Co2 Rh1 Sn1 in P4/mmm, No. 123 by optB88-vdW => computed energy band gap 0.00 eV
Al3 Cu1 La1 in Fmm2, No. 42 by r2SCAN => atomic volume 19.6 Å³ per atom
Al1 Ta8 in I4/mmm, No. 139, -0.5% equibiaxial strain in (001) by EAM (force field) => lowest zone-center optical phonon frequency (negative if imaginary) 63.84 cm-1
CsK3Se2 in P-4m2 by PBEsol => CBM effective mass 0.32 mₑ
La2AlSi2 in Immm by PET-OMat-S (machine-learned potential) => atomic volume 23.4 Å³ per atom
As1 Ti1 in P6̄m2, No. 187 by HSE06 => atomic volume 17.3 Å³ per atom
Br3 Cl1 Ge2 Y4 in Cm, No. 8 by rVV10 => atomic volume 28.7 Å³ per atom
Bi1 Ga1 S3 in P2₁/m, No. 11 by PBEsol (remark: doubtful) => static εr 41.4
Br1 Cl3 Cs1 O1 V1 in P1, No. 1, +1% equibiaxial strain in (100) by N12-SX => computed energy band gap 2.22 eV
Al4 Ga1 In1 N6 in Cm, No. 8 by LDA => atomic volume 11.1 Å³ per atom
Cu2 Ge4 Mo1 V1 in P4mm, No. 99 by PET-OMAD-S (machine-learned potential) (remark: without LO-TO splitting) => top zone-centre optical mode 282 cm-1
Nb1 Re3 in P4₂/mmc, No. 131 by r2SCAN+SOC => atomic volume 15.6 Å³ per atom
F6 Ga1 In1 Mn1 in P312, No. 149 by AM05 => CBM effective mass 0.54 mₑ
NiCu in Pm-3m, on the lattice of PdCu by HSE06 => magnetic moment per atom 0.39 μB per atom
C1 Hf2 In1 in R3m, No. 160 by PBEsol (remark: without LO-TO splitting) => top zone-centre optical mode 615 cm-1
Cu1 Nb2 Sb3 in P4̄m2, No. 115, under uniaxial strain of +0.75% in the [001] direction by r2SCAN => lowest zone-center optical phonon frequency (negative if imaginary) 89.79 cm-1
A15 Ta₃Au by PBEsol (remark: without LO-TO splitting) => top zone-centre optical mode 209 cm-1
Co1 Ir1 Pt8 in P4/m, No. 83 by OFR2 => E_form -0.01 eV per atom
Rb2 Sn1 Te4 Zn1 in I4̄2m, No. 121 by PBE0 => stiffness matrix element C33 50.49 GPa, stiffness matrix element C44 7.72 GPa, ν (Hill average) 0.253, longitudinal sound speed in the polycrystalline material 2.429 km s⁻¹, transverse sound velocity vt of the polycrystalline aggregate 1.396 km s⁻¹, elastic Debye temperature θD 139.5 K
alpha-SnS, biaxially strained by +3% in the (001) plane, cell otherwise fixed by r2SCAN => total energy per atom referenced to zero strain 8.454 meV per atom, ⟨σ∥⟩ (tension positive) 1.597 GPa
Ca2PI in R-3m by PBEsol => stiffness matrix element C33 57.05 GPa, stiffness matrix element C44 20.81 GPa, ν (Hill average) 0.240, longitudinal sound speed in the polycrystalline material 4.424 km s⁻¹, transverse sound velocity vt of the polycrystalline aggregate 2.587 km s⁻¹, elastic Debye temperature θD 279.1 K
InGaTe3 in Cmc21, +4.5% uniaxial strain along [100] by PET-MAD-S 1.6+D3(BJ) (machine-learned potential) => atomic volume 32.1 Å³ per atom
Ag2 Hg1 S2 Se1 Sn1 Te1 in Cm, No. 8 by MACE-MPA-0+D3(BJ) (machine-learned potential) => atomic volume 27.2 Å³ per atom
Br5 Cl1 Cs2 Pu1 in Cm, No. 8 by PET-OMat-S (machine-learned potential) => isotropic shear modulus μ (Hill approximation) 2.64 GPa, aggregate Young's modulus Y (VRH) 7.05 GPa, max. Γ phonon freq. (computed cell) 253.9 cm-1, excess enthalpy over a mechanical mixture of P3̄m1 Cs₂PuCl₆ and P3̄m1 Cs₂PuBr₆ 1.187 meV per atom, ν (Hill average) 0.334, longitudinal sound speed in the polycrystalline material 1.563 km s⁻¹
Os1 Ta2 in P3̄m1, No. 164 by r2SCAN => atomic volume 16.4 Å³ per atom
Pt3TeSOSe3 in Cm by r2SCAN (remark: doubtful: it includes the strain energy of another functional's geometry) => E_form -0.39 eV per atom
Ge1 Mg2 O4 in Imma, No. 74 by r2SCAN => calculated density 4.266 g/cc, mean nearest-neighbour distance 1.923 Å, unit cell dimension a 5.873 Å, unit-cell parameter b 5.885 Å, unit-cell edge length c 8.344 Å, minimum nearest-neighbour distance for Mg 1.938 Å; vs experimental value: Ge1 Mg2 O4 (olivine, Pnma): density 4.018 g/cm³ (298 K)
Bi1 K2 Na1 in F4̄3m, No. 216 by MACE-MPA-0 (machine-learned potential) => bulk modulus K 16 GPa
Ni1 W1 in Pmma, No. 51 by RPA@r2SCAN (remark: doubtful: it includes the strain energy of another functional's geometry) => E_form 0.10 eV per atom
Au2 Cs2 Hg1 Te4 Zn1 in C222, No. 21 by r2SCAN+D3(BJ)-ATM => atomic volume 35.7 Å³ per atom
As1 In3 Sb2 in P3̄m1, No. 164 by r2SCAN => computed energy band gap 0.00 eV
1T-SnSe₂, under uniaxial strain of +0.75% in the [11̄00] direction by LDA => atomic volume 25.0 Å³ per atom; vs experimental value: unstrained SnSe2 (P-3m1): volume 25.73 Å³/atom (diffraction)